MACE-MPA-0 (machine-learned potential) predicts that La3P2S (space group Immm, orthorhombic) has a bulk modulus B0 of 75 GPa.
SevenNet-0 (machine-learned potential) gives NaLuBi2O6 (space group R3, rhombohedral) a bulk modulus B0 of 82 GPa.
PET-OMAD-S (machine-learned potential) gives Be6Te5O (space group P31m, trigonal) a bulk modulus B0 of 69 GPa.
HSE06 predicts that Na2Mg2SbAs (space group P4/nmm) (2 + 2 superlattice) has a bulk modulus B0 of 33 GPa.
PET-OMat-S (machine-learned potential) gives Sc4FeRu3In4 (space group Imm2, orthorhombic) a bulk modulus B0 of 101 GPa.
MACE-MPA-0+D3(BJ) (machine-learned potential) gives Sb2O2Se (space group P2_1/m, monoclinic) a bulk modulus B0 of 19 GPa.
PBEsol gives HfTiZnIn (space group P4mm, tetragonal) a bulk modulus B0 of 113 GPa.
HSE06 predicts that Ca2AuZn2 (space group Immm, orthorhombic) has a bulk modulus B0 of 46 GPa.
PBEsol gives AgIrCu (space group P4/nmm) a bulk modulus B0 of 200 GPa.
HSE06 gives SrPdAg4 (space group P-6m2, hexagonal) a bulk modulus B0 of 69 GPa.
PBEsol gives hexagonal CrSi2 a bulk modulus B0 of 211 GPa. Experimentally, it has a bulk modulus of 172 GPa (single crystal).
EAM (force field) gives Ni2AuAg3 (space group P4/mmm) a bulk modulus B0 of 135 GPa.
PBEsol gives Ba4Hf3SnO12 (space group P4/mmm) a bulk modulus B0 of 165 GPa.
PBEsol predicts that Sr2Mn2SnGe (space group Imma) (remark: not the ground state) has a bulk modulus B0 of 41 GPa.
PET-OMAD-S (machine-learned potential) gives Al4BNP4 (space group R3m, rhombohedral) a bulk modulus B0 of 103 GPa.
CAM-B3LYP gives Rb2LaYO4 (space group P2/m, monoclinic) a bulk modulus B0 of 79 GPa.